* orthorhombic silver indium hafnium telluride (AgInHfTe3) (space group #63): r²SCAN+rVV10 formation enthalpy -0.53 eV/atom
* monoclinic rubidium potassium indium iodide (RbKIn2I4) (space group #10): r²SCAN+rVV10 formation enthalpy -1.06 eV/atom
* C12H8Cl2N2Pb (space group C2/c): r²SCAN+rVV10 formation enthalpy -0.15 eV/atom
* trigonal intermetallic La2Ni4InAl (space group #164): DFT (r2SCAN) formation enthalpy -0.41 eV/atom
* tetragonal lanthanum cobalt zinc nitride (La2CoZnN) (space group #123): DFT (r2SCAN) formation enthalpy -0.64 eV/atom
* HgSb2S4 (space group C2/m): r²SCAN+rVV10 formation enthalpy -0.29 eV/atom
* Ti2CrB6 (space group P6/mmm): DFT (r2SCAN) formation enthalpy -0.85 eV/atom
* MgIrSn (space group P4/nmm): DFT (r2SCAN) formation enthalpy -0.39 eV/atom
* hexagonal scandium niobium sulfide (ScNb4S8) (space group #194): DFT (r2SCAN) formation enthalpy -1.53 eV/atom
* orthorhombic TaC2H6SeCl5 (space group #36): r²SCAN+rVV10 formation enthalpy -0.77 eV/atom
* Au6SnBi (space group Pmm2): DFT (r2SCAN) formation enthalpy 0.02 eV/atom
* tetragonal intermetallic MgMnRhCu (space group #119): DFT (r2SCAN) formation enthalpy -0.30 eV/atom
* MnCu3Au12 (space group P4/mmm): DFT (r2SCAN) formation enthalpy -0.07 eV/atom
* tetragonal intermetallic Fe6CoIr (space group #123): DFT (r2SCAN) formation enthalpy -0.14 eV/atom
* orthorhombic intermetallic LaScGa (space group #62): DFT (r2SCAN) formation enthalpy -0.54 eV/atom
* tetragonal intermetallic HfAg3 (space group #129): DFT (r2SCAN) formation enthalpy -0.02 eV/atom
* triclinic C8H17ClF2N3O2P (space group #2): r²SCAN+rVV10 formation enthalpy -0.48 eV/atom
* Ca3Ir2C (space group C2/c): DFT (r2SCAN) formation enthalpy -0.41 eV/atom
* YAu2Zn5 (space group Immm): DFT (r2SCAN) formation enthalpy -0.39 eV/atom
* tetragonal I1 Lu1 O4 Sb2 (space group #123): DFT (r2SCAN) formation enthalpy -2.03 eV/atom
* Ti6VGa5 (space group P2/m): DFT (r2SCAN) formation enthalpy -0.46 eV/atom
* orthorhombic intermetallic WRh5Pt6 (space group #71): DFT (r2SCAN) formation enthalpy -0.14 eV/atom
* monoclinic intermetallic Nb6Mo3Ru (space group #11): DFT (r2SCAN) formation enthalpy -0.17 eV/atom
* orthorhombic cobalt titanium telluride (CoTi4Te4) (space group #72): r²SCAN+rVV10 formation enthalpy -0.72 eV/atom
* monoclinic barium silver ruthenium oxide (BaAgRu2O8) (space group #12): DFT (r2SCAN) formation enthalpy -1.19 eV/atom
* tetragonal As1 K1 Rh2 Sb1 (space group #107): DFT (r2SCAN) formation enthalpy -0.64 eV/atom
* hexagonal hafnium nickel aluminum silicide (Hf3NiAl3Si2) (space group #189): DFT (r2SCAN) formation enthalpy -0.67 eV/atom
* hexagonal barium calcium telluride (BaCa3Te4) (space group #194): r²SCAN+rVV10 formation enthalpy -1.94 eV/atom
* Ba5In2As6 (space group Pbam): r²SCAN+rVV10 formation enthalpy -1.16 eV/atom
* RuPdAl2 (space group Fm-3m): DFT (r2SCAN) formation enthalpy -0.85 eV/atom
* NiPd2 (space group Pnma): DFT (r2SCAN) formation enthalpy 0.01 eV/atom
* tetragonal intermetallic PtCu3 (space group #139): DFT (r2SCAN) formation enthalpy -0.14 eV/atom; vs experiment: PtCu3 (Pm-3m): formation enthalpy = -43.2 kJ/mol